{"formula": "LiCu3TiTe4", "sg": "P-43m", "case": "Mn substituting for Li, 1 in 4", "xc": "r2SCAN", "remark": "doubtful: the run may have ended in a false, metastable or unconverged electronic or spin state", "lattice constant a [angstrom]": 6.086, "average distance from the impurity site to the 4 nearest atoms [angstrom]": 2.656, "relative variation of the volume per atom [%]": -0.015}
{"formula": "ordered Ta0.25Nb0.75N", "sg": "Imm2", "xc": "r2SCAN", "lattice constant a [angstrom]": 2.950, "lattice parameter b [angstrom]": 11.52, "unit-cell edge length c [angstrom]": 5.109}
{"formula": "La3NbO7", "sg": "Cmcm", "xc": "r2SCAN", "lattice constant a [angstrom]": 11.19, "lattice parameter b [angstrom]": 7.561, "unit-cell edge length c [angstrom]": 7.784, "lab value": "a = 11.176, b = 7.639, c = 7.761 Å (polycrystal, X-ray diffraction, on the paper's own axes)"}
{"formula": "LaYBi2", "sg": "R-3m", "xc": "r2SCAN", "lattice constant a [angstrom]": 4.595, "unit-cell edge length c [angstrom]": 22.45}
{"formula": "ordered Mg0.5Cd0.25Zn0.25O", "sg": "P3m1", "case": "N-for-O substitution (next to 1 Cd and 3 Zn), 1-in-16 replacement", "xc": "r2SCAN", "lattice constant a [angstrom]": 3.315, "unit-cell edge length c [angstrom]": 10.79, "average distance from the impurity site to the 4 nearest atoms [angstrom]": 2.012, "relative variation of the volume per atom [%]": -0.297}
{"formula": "stannite-type Cu2CdSnSe4", "case": "Te-for-Se substitution, 1-in-16 replacement", "xc": "r2SCAN", "lattice constant a [angstrom]": 5.884, "unit-cell edge length c [angstrom]": 11.52, "average distance from the impurity site to the 4 nearest atoms [angstrom]": 2.665, "relative variation of the volume per atom [%]": 1.361}
{"formula": "LaCoAs2", "sg": "P4/nmm", "xc": "PBEsol", "lattice constant a [angstrom]": 3.898, "unit-cell edge length c [angstrom]": 10.21, "density [g cm⁻³]": 7.443, "average nearest-neighbor distance [angstrom]": 2.624, "closest atom–atom distance [angstrom]": 2.327}
{"formula": "Mo2Ga2C", "sg": "P63/mmc", "case": "Si substituting for Mo, 1 in 16", "xc": "r2SCAN", "lattice constant a [angstrom]": 3.041, "unit-cell edge length c [angstrom]": 17.95, "average distance from the impurity site to the 3 nearest atoms [angstrom]": 2.008, "relative variation of the volume per atom [%]": -0.274}
{"formula": "PbCd3Se4", "sg": "I-42m", "xc": "PBEsol", "lattice constant a [angstrom]": 6.278, "unit-cell edge length c [angstrom]": 12.45, "density [g cm⁻³]": 5.823, "average nearest-neighbor distance [angstrom]": 2.678, "mean Cd–neighbor distance (4 nearest neighbors) [angstrom]": 2.650}
{"formula": "SrCoGa5", "sg": "P4/mmm", "case": "Hf-for-Sr substitution, 1-in-4 replacement", "xc": "r2SCAN", "lattice constant a [angstrom]": 4.233, "unit-cell edge length c [angstrom]": 6.879, "average distance from the impurity site to the 12 nearest atoms [angstrom]": 2.928, "relative variation of the volume per atom [%]": -4.516}
{"formula": "Sc6Ag5Bi", "sg": "C2/m", "case": "Lu-for-Sc substitution (next to 6 Ag, 2 Bi and 6 Sc), 1-in-12 replacement", "xc": "r2SCAN", "lattice constant a [angstrom]": 8.482, "lattice parameter b [angstrom]": 14.82, "unit-cell edge length c [angstrom]": 4.906, "average distance from the impurity site to the 14 nearest atoms [angstrom]": 3.259, "relative variation of the volume per atom [%]": 0.970}
{"formula": "Zr3Zn3N", "sg": "Fd-3m", "case": "Ti substituting for Zr, 1 in 12", "xc": "r2SCAN", "lattice constant a [angstrom]": 12.03, "average distance from the impurity site to the 2 nearest atoms [angstrom]": 2.131, "relative variation of the volume per atom [%]": -1.218}
{"formula": "stibnite Sb2S3", "sg": "Pnma", "case": "Se-for-S substitution (2-fold site), 1-in-24 replacement", "xc": "HSE06+D3", "lattice constant a [angstrom]": 11.59, "lattice parameter b [angstrom]": 3.819, "unit-cell edge length c [angstrom]": 11.26, "average distance from the impurity site to the 2 nearest atoms [angstrom]": 2.649, "relative variation of the volume per atom [%]": 0.771}
{"formula": "Hf2Ti3Al2C3", "sg": "R3m", "xc": "r2SCAN", "lattice constant a [angstrom]": 3.163, "unit-cell edge length c [angstrom]": 49.45}
{"formula": "MgV2O4", "sg": "I41/amd", "case": "Ta-for-Mg substitution, 1-in-4 replacement", "xc": "r2SCAN", "remark": "not the ground state", "lattice constant a [angstrom]": 5.955, "unit-cell edge length c [angstrom]": 8.631, "average distance from the impurity site to the 4 nearest atoms [angstrom]": 1.877, "relative variation of the volume per atom [%]": 3.576}
{"formula": "Ru4IrNi2", "sg": "P3m1", "case": "Pt substituting for Ru (site 5 of 8), 12.5% Pt", "xc": "r2SCAN", "lattice constant a [angstrom]": 2.687, "unit-cell edge length c [angstrom]": 29.18, "average distance from the impurity site to the 12 nearest atoms [angstrom]": 2.730, "relative variation of the volume per atom [%]": 1.115}